DFT results

Formula & Space group & System & Method & Remark & Result & experimental value \\
\hline
WRhCu$_2$ & P4/mmm & - & HISS & doubtful: it relaxed to a cell whose proportions differ from the given one's by over 8% & volume per atom 13.4 Å^3/atom & - \\
TaCr7 & I4/mmm & - & hybrid DFT (HSE06) & - & softest optical mode frequency at q = 0 (negative if unstable) 150.3 cm⁻¹ & - \\
ZrCl$_3$Br & Pmn2$_1$ & - & B3LYP & - & computed band-gap energy 5.43 eV & - \\
Ta2W2Ti & I4mm & - & DFT-PBEsol & - & ρ(300 K) 24.5 μΩ cm & - \\
W$_4$Cu & I4/mmm & - & MACE-MPA-0 (machine-learned potential) & - & elastic constant C$_{44}$ 89.93 GPa; VRH Poisson's ratio 0.349; polycrystalline longitudinal sound velocity 4.699 km s⁻¹; shear sound speed (polycrystalline) 2.264 km s⁻¹; Debye temperature from elastic wave velocities 305.6 K & - \\
Na$_2$PtI$_6$ & R$\bar{3}$ & - & PET-MAD-S 1.6+D3(BJ) (machine-learned potential) & - & volume per atom 34.1 Å^3/atom & - \\
K$_2$PbBi$_2$ & Ibam & - & vdW-DF2 & - & volume per atom 47.3 Å^3/atom & - \\
PtPdGe$_4$ & P4/mmm & - & PBEsol+DMFT & - & largest persistent d-electron local moment in the paramagnet 0.014 μ_B; maximum short-time (τ = 0) d-shell moment 0.789 μ_B; quasi-particle mass in units of the bare band mass 1.004 & - \\
Rb4SSe & P4/mmm & +1% biaxial strain in the (001) plane & WC & - & softest optical mode frequency at q = 0 (negative if unstable) 46.05 cm⁻¹ & - \\
CdCu$_2$SnTe$_3$Se & Cm & - & vdW-DF-cx & - & computed band-gap energy 0.00 eV & - \\
NiW$_3$B$_4$ & Cm & +5.4% shear, axes [100] and [010] & DFT-PBEsol & - & average DOS within approximately ±0.2 eV of the Fermi level 0.388 states/eV per atom; elastic strain energy 17.11 meV/atom; stress in shear 10.37 GPa & - \\
Cd$_4$HgS$_4$Te & Imm2 & -2% (001) biaxial strain & PET-OMat-S (machine-learned potential) & without LO-TO splitting & highest Γ-point phonon frequency 270 cm⁻¹ & - \\
zirconium germanate & Cmmm & +3% (001) biaxial strain & DFT-PBEsol & without LO-TO splitting & highest Γ-point phonon frequency 728 cm⁻¹ & unstrained ZrGeO4 (I41/a): highest zone-centre phonon 802 cm⁻¹ (powder, Raman spectroscopy) \\
SrMg$_2$AsP & P3m1 & superlattice with a 3 + 3 repeat & DFT-PBEsol & - & formation enthalpy -0.96 eV per atom & - \\
IrPS & Pmn2$_1$ & - & DFT (r2SCAN) & - & density 9.015 g cm⁻³; mean nearest-neighbour (NN) spacing 2.237 angstrom; cell parameter a 3.614 angstrom; unit cell dimension b 4.590 angstrom; cell length c 5.668 angstrom; mean distance d$_{avg}$ of the 4 nearest atoms from the S site 2.360 angstrom & IrPS (pyrite type): density 9.4 g/cm³ (298 K, X-ray density) \\
PdNiCuAl & I$\bar{4}$m2 & - & DFT (r2SCAN) & - & density 8.503 g cm⁻³; mean nearest-neighbour (NN) spacing 2.556 angstrom; cell parameter a 3.861 angstrom; cell length c 6.700 angstrom; mean distance d$_{avg}$ of the 12 nearest atoms from the Al site 2.614 angstrom & - \\
diindium pentatelluride & I4/m & - & DFT-PBEsol & - & elastic constant C$_{33}$ 53.88 GPa; elastic constant C$_{44}$ 12.15 GPa; highest Γ-point phonon frequency of the simulation cell 187.3 cm⁻¹; VRH Poisson's ratio 0.192; polycrystalline longitudinal sound velocity 2.541 km s⁻¹; shear sound speed (polycrystalline) 1.569 km s⁻¹ & - \\
Mg$_2$Cd$_2$Zn$_2$Se$_3$S$_3$ & P1 & - & hybrid DFT (HSE06) & - & harmonic mean of the directional hole effective masses 0.426 m_0; G$_H$ 21.71 GPa; E$_{Hill}$ 57.94 GPa; highest Γ-point phonon frequency of the simulation cell 345.0 cm⁻¹; enthalpy of mixing ΔH$_{mix}$ from the Cm end members MgCdZnSe$_3$ and MgCdZnS$_3$ 2.005 meV/atom; VRH Poisson's ratio 0.334 & - \\
La$_3$Y$_2$LuSe$_3$S$_3$ & Cm & - & DFT-PBEsol & - & incompressibility 88 GPa & - \\
Ca$_4$NPTe & Cmcm & - & r2SCAN+rVV10 & - & harmonic mean of the directional hole effective masses 0.356 m_0 & - \\
KTlGe$_2$Br$_6$ & R3 & - & hybrid DFT (HSE06) & - & computed band-gap energy 3.55 eV & - \\
Fr2NaGaCl5F & I4mm & - & DFT (r2SCAN) & - & computed band-gap energy 3.64 eV & - \\
MgZr$_2$Au & P4mm & lattice fixed to that of MgZr$_2$Rh & DFT-PBEsol & - & average DOS within approximately ±0.2 eV of the Fermi level 0.571 states/eV per atom; average Fermi velocity 4.072 10⁵ m/s; orientationally averaged unscreened plasma frequency 3.862 eV; intraband plasma frequency ω$_p$ (E ∥ ab) 3.851 eV; unscreened plasma frequency along c 3.885 eV; mean ρ$_0$ × λ over crystal directions 15.64 10⁻¹⁶ Ω m² & - \\
Ga$_3$AlP$_3$Sb & R3m & - & DFT (r2SCAN) & - & softest optical mode frequency at q = 0 (negative if unstable) 49.78 cm⁻¹ & - \\
titanium orthosilicate & I$\bar{4}$ & -1.5% (001) biaxial strain & rigid-ion Morse (force field) & - & volume per atom 19.8 Å^3/atom & - \\
C40 TiSi2 & P6222 & - & rVV10 & - & average DOS within approximately ±0.2 eV of the Fermi level 0.427 states/eV per atom & - \\
Y$_4$Ru$_3$Pd & P4/mmm & - & hybrid DFT (HSE06) & - & softest optical mode frequency at q = 0 (negative if unstable) 96.27 cm⁻¹ & - \\
ScGa5N6 & P3m1 & - & DFT (r2SCAN) & - & softest optical mode frequency at q = 0 (negative if unstable) 60.89 cm⁻¹; direction-averaged lattice contribution to the thermal conductivity at room temperature 91.00 W m⁻¹ K⁻¹; in-plane (⊥ c) lattice thermal conductivity at room temperature 110.4 W m⁻¹ K⁻¹; direction-averaged lattice contribution to the thermal conductivity at room temperature with every element isotopically pure 103.1 W m⁻¹ K⁻¹ & - \\
Ga$_2$S$_2$BrI & Pmm2 & - & r2SCAN+D3(BJ) & - & volume per atom 25.0 Å^3/atom & - \\
magnesium telluride & F$\bar{4}$3m & -0.8% (001) biaxial strain & optB88-vdW & - & volume per atom 34.4 Å^3/atom & unstrained MgTe (P63mc): volume 33.00 Å³/atom (diffraction) \\
NbIr$_3$ & Pm$\bar{3}$m & +3% [111] uniaxial strain & optB88-vdW & - & computed band-gap energy 0.00 eV & - \\
W$_2$Co & I4/mcm & - & MACE-MPA-0 (machine-learned potential) & - & volume per atom 14.0 Å^3/atom & - \\